AgMg (Pm-3m): theory against experiment

Lattice constant a: calculated: DFT (LDA) 3.239 Å | measured: 3.287 Å (CsCl type (B2)); 3.28 Å (diffraction); 3.31 Å (CsCl type, 298 K); 3.311 Å (diffraction)
Volume: calculated: rev-vdW-DF2 17.96 Å³/atom; PET-OMAD-S (machine-learned potential) 17.65 Å³/atom; revPBE 19.23 Å³/atom; DFT-r2SCAN 17.92 Å³/atom; MACE-MPA-0 (machine-learned potential) 18.5 Å³/atom; EAM (force field) 19.67 Å³/atom; vdW-DF-cx 17.99 Å³/atom; DFT (LDA) 16.93 Å³/atom | measured: 16.85 Å³/atom (diffraction); 18.00 Å³/atom (diffraction); 18.16 Å³/atom (diffraction); 17.64 Å³/atom (diffraction)
Formation energy: calculated: revPBE -0.26 eV/atom; DFT (LDA) -0.273 eV/atom; MACE-MPA-0 (machine-learned potential) -0.251 eV/atom | measured: -36.9 kJ/mol, or -0.191 eV per atom (formation enthalpy, at 273 K, by solution calorimetry); -37.6 kJ/mol, or -0.195 eV/atom (formation enthalpy, B2); -9.2 kcal/mol, or -0.199 eV/atom (formation enthalpy, 298 K); -37 kJ/mol, or -0.19 eV/atom (formation enthalpy)
Density: calculated: DFT (LDA) 6.456 g/cm³ | measured: 6.07 g/cm³ (beta', single crystal, 200 K); 6.111 g/cm³ (beta', single crystal, 77 K)
Band gap: calculated: rev-vdW-DF2 0.00 eV; r²SCAN+D3(BJ) 0.00 eV; DFT (LDA) 0.00 eV; DFT-PBE 0.00 eV; vdW-DF-cx 0.00 eV; DFT-PBEsol 0.00 eV; revPBE 0.00 eV | measured: 0 eV (metallic, no gap)
Bulk modulus: calculated: DFT (LDA) 83 GPa | measured: 64.8 GPa (beta', single crystal, 350 K, from single-crystal elastic constants); 66.2 GPa (beta', single crystal, 250 K, from single-crystal elastic constants); 65.5 GPa (beta', single crystal, 300 K, from single-crystal elastic constants)